Calculated properties

compound; space group; case; method; remark; calculated minimum vertical band gap [eV]; experiment
ZnSiO₃; Ibam, No. 72; -2% (100) biaxial strain; PBE0@PBE; -; 6.515; -
CdHgBr4; P-4m2; -; r2SCANh; -; 2.754; -
ZnSnSSe; -; two-dimensional crystal; PBE; doubtful; 0.597; -
c-Si; -; -; PBE; -; 2.549; smallest direct gap 3.4 eV (298 K, at Γ)
Cd4HgTe5; R3m; +0.8% biaxial strain in the (0001) plane; PBEsol; -; 0.168; unstrained Cd4HgTe5 (alloy, F-43m): band gap 1.05 eV (300 K, optical transmission)
ordered Sn₀.₂₅Si₀.₇₅O₂; P3m1, No. 156; -; HSE06@PBE; -; 5.120; -
ordered Mg₀.₂₅Zn₀.₇₅O; Cc, No. 9; -3% (001) biaxial strain; HSE06@PBE; -; 3.151; Mg0.25Zn0.75O (alloy, wurtzite, P63mc): band gap 3.8 eV (film, 300 K, optical absorption)
NbAlLu₄O₁₀; Cc, No. 9; -; PBE; -; 3.561; -
ordered Ga₀.₂₅Al₀.₇₅Sb; Cm, No. 8; -; HSE06@PBE; -; 1.396; -
Ge₂CO₂; I4̄m2, No. 119; +1% (001) biaxial strain, out-of-plane dimension fixed; PBE+D3(BJ); -; 1.350; -
TaLaO₄; P4̄m2, No. 115; in the LuTaO₄ lattice; PBE; -; 1.739; -
ordered Al₀.₇₅In₀.₂₅P; P4̄3m, No. 215; +1% (001) biaxial strain; B3LYP; -; 3.033; -
HfC; P63mc; -; vdW-DF2; -; 0.765; -
rhombohedral BiFeO3; R3c; +1.2% biaxial strain in the (0001) plane; mBJ; -; 2.371; -
TiZrHfSe₆; -; two-dimensional crystal; HSE06; doubtful: the step to a band edge, which was taken from another method's bands, may not hold here; 1.347; -
K₂Sb₂Al₂O₇; P3̄m1, No. 164; -; HSE06@PBE; -; 4.765; -